- hexagonal RbSn2AsBr2 (P-6m2), +2.25% shear, axes [1-100] and [11-20]: HSE06 (remark: doubtful: the step to a band edge, which was taken from another method's bands, may not hold here) calculated band gap 0.0 eV
- monoclinic ordered Cd0.25Zn0.75O (Cm), (001) biaxial strain, ε∥ = +2.25%, ε⊥ = 0: SevenNet-l3i5 (machine-learned potential) energy relative to the unstrained cell 10.62 meV/atom, mean in-plane stress, positive in tension 5.383 GPa
- Ge3N4 (P31c), -0.8% biaxial strain in the (0001) plane: PBEsol energy relative to the unstrained cell 1.784 meV/atom, mean in-plane stress, positive in tension -2.817 GPa
- Cu2PbO2 (C2/c): PBEsol calculated smallest direct gap 0.776 eV [observed: band gap = 1.7 eV (powder, optical measurement)]
- cubic cesium hexaiodohafnate (Fm-3m): RPBE calculated smallest direct gap 2.435 eV
- orthorhombic ZnSnPAs (Pmm2), under uniaxial strain of +1% in the [010] direction, other dimensions fixed: PET-OMat-S (machine-learned potential) (remark: without LO-TO splitting) top optical phonon 298 cm⁻¹
- tetragonal Cu3Co2Ni3 (P-4m2): PBE density of states within about 0.2 eV of the Fermi level 1.190 states/eV per atom, spin polarisation near the Fermi level -70.39 %, largest spin moment on one atom 1.607 μB
- tetragonal BaCaTi2O6 (P4/mmm), P4/mmm site ordering, fraction of unlike pairs = 33%: rigid-ion Morse (force field) volume 12 Å³ per atom
- NbMoTe4, 2D slab: MACE-MPA-0 (machine-learned potential) mean in-plane Young's modulus of the sheet 66.16 N/m
- KP2 (Fd-3m): SevenNet-0 (machine-learned potential) bulk modulus 89 GPa
- wurtzite indium monoantimonide (P6_3mc): LDA shear modulus (Hill average) 21.80 GPa, Young's modulus (Hill average) 56.53 GPa, energy relative to the zinc blende structure 11.10 meV/atom, Poisson's ratio (Hill average) 0.297, Vickers hardness (empirical estimate) 3.292 GPa, longitudinal speed of sound in a polycrystal 3.599 km/s [observed: InSb (F-43m): shear modulus = 22.1 GPa (isotropic average of measured elastic constants), Poisson's ratio = 0.298 (isotropic average of measured elastic constants), longitudinal speed of sound = 3.4 km/s; InSb (sphalerite, F-43m): Vickers hardness = 220 kgf/mm² (square pyramid, H50); InSb (zincblende, F-43m): Young's modulus = 61.9 GPa (isotropic polycrystal average)]
- B2 AlRh (Pm-3m): r²SCAN+rVV10 volume 13 Å³ per atom
- monoclinic ordered In0.2Ga0.8Sb (Cm): PBEsol energy of formation -0.1 eV per atom
- In6Se5S, sheet, +1% uniaxial strain along a shortest lattice vector: r²SCAN+D3(BJ) mean electron mass 0.21 electron masses
- orthorhombic Hf2ZrTiO8 (C222), (001) in-plane biaxial strain of +3.6%: PBE volume 14 Å³ per atom
- monoclinic ordered Cd0.5Hg0.5S (Cm): GLLB-SC mean electron mass 0.10 electron masses